Simulation summary

Crystal, Space group, System, Functional, Volume [Å³ per atom], experiment
AlAs₃In₂, "P3m1, No. 156", -, r2SCAN, 26.5, -
aluminum antimonide, "Pa-3, No. 205", -, PBEsol, 26.6, AlSb (F-43m): volume = 28.86 Å³/atom (diffraction)
Mn₂S₄Sn, "Cmmm, No. 65", -, PBEsol, 18.8, -
ordered Cd₀.₈Zn₀.₂O, "R-3m, No. 166", -0.8% biaxial strain in the (0001) plane, PET-OMAD-S (machine-learned potential), 12.2, -
4H-silicon carbide, -, -, AM05, 10.3, SiC (R3m): volume = 10.33 Å³/atom (diffraction)
Nb4TaC2N3, P-6m2, -, PBE, 11.2, -
MgZn2Se3, Imm2, +4.5% uniaxial strain along [001], PBEsol, 23.8, -
ordered RuGe₀.₂₅Si₀.₇₅, "P2₁, No. 4", -, PBE, 13.6, -
cubic cadmium selenide, "F-43m, No. 216", -, MACE-MPA-0 (machine-learned potential), 30.3, CdSe (P63mc): volume = 28.05 Å³/atom (diffraction)
MoNbS₄, "P-6m2, No. 187", -, LDA, 17.4, -
Ba₂CoMoO₆, "Fm-3m, No. 225", at 4.5 GPa, PBE, 12.9, Ba2CoMoO6 (Fm-3m) at ambient pressure: volume = 13.22 Å³/atom (diffraction)
niobium digermanide, "I4/mmm, No. 139", at 3 GPa, PET-OMAD-S (machine-learned potential), 15.6, -
ordered W₀.₅Mo₀.₅Si₂, "P2, No. 3", -, PBEsol, 13.3, -
AlAs₂In₂Sb, "P3m1, No. 156", -, revPBE+D3(BJ), 28.1, -
C₂SiTi, "P6₃mc, No. 186", -, PBEsol, 11.6, -
ReSSe₃Sn, "P3m1, No. 156", -3% biaxial strain in the (0001) plane, PBE+D3(BJ), 21.1, -